Computed values

Po2Te (P-3m1, No. 164) by r2SCAN, for its lowest face → surface energy 0.11 J/m², work function 4.46 eV
Ba3AlN3 (P21/c), temperature: 900, bands: hse06, carriers: holes, doping: 19 by phonons at Γ and the response to a field (r2SCAN) → static permittivity, as AMSET was given it 24.1, polar phonon's effective energy 45 meV
CaPbZr2O6 (Pmc21), temperature: 300 by Boltzmann equation in the hybrid HSE06 → mean lattice thermal conductivity at 300 K by the Boltzmann equation in HSE06 1.56 W/(m K), lattice thermal conductivity in its worst direction at 300 K by the Boltzmann equation in HSE06 1.39 W/(m K), ratio of the best direction's lattice thermal conductivity to the worst's at 300 K by the Boltzmann equation in HSE06 1.21, mean width of the phonons, as a share of their frequency, at 300 K by the Boltzmann equation in HSE06 5.42 %, share of the lattice thermal conductivity that is tunnelling between modes at 300 K by the Boltzmann equation in HSE06 41.80 %
AlNbO4 (aluminum niobium oxide) (I41md, No. 109) by DD-RSH-CAM with spin-orbit coupling → theoretical band gap 4.69 eV
Sr2CdBiAs (Cmc21) by r2SCAN+rVV10 → density 6.09 g/cm³, energy above competing phases 12 meV/atom, cohesive energy 3.17 eV/atom
MgTi3N4 (magnesium titanium nitride) (Pm-3m, No. 221) by r²SCAN → width of the clear window above the lowest plasmon 0.00 eV, width of the hyperbolic range of photon energy 0.00 eV, chroma C* 19, lightness L* 50, redness a* -4, yellowness b* -19
beta-In2Se3 (R-3m, No. 166) by optB86b-vdW → volume 25.4 Å³/atom [experiment: volume 27.85 Å³/atom (diffraction)]
YTiTaO6 (yttrium titanium tantalum oxide) (P2/m, No. 10) by r2SCANh (remark: without LO-TO splitting) → highest zone-center phonon 787 cm-1
TiGeO4 (Cmmm), temperature: 300, grain: 20 by Boltzmann equation in r2SCAN → mean lattice thermal conductivity at 300 K by the Boltzmann equation in r2SCAN 19.72 W/(m K), lattice thermal conductivity in its worst direction at 300 K by the Boltzmann equation in r2SCAN 13.84 W/(m K), ratio of the best direction's lattice thermal conductivity to the worst's at 300 K by the Boltzmann equation in r2SCAN 2.08, mean width of the phonons, as a share of their frequency, at 300 K by the Boltzmann equation in r2SCAN 2.33 %, share of the lattice thermal conductivity that is tunnelling between modes at 300 K by the Boltzmann equation in r2SCAN 2.41 %, mean lattice thermal conductivity in r2SCAN at 300 K in grains of 20 nm 8.6 W/(m K)
LiBiSe2 (I41/amd) by r2SCAN+rVV10 → formation energy -0.80 eV/atom
NbSbO5 (C2) by HSE06 → theoretical band gap 4.26 eV
SiC (Pnnm) by HSE06 → volume 10.4 Å³/atom [experiment: SiC (R3m): volume 10.36 Å³/atom (diffraction)]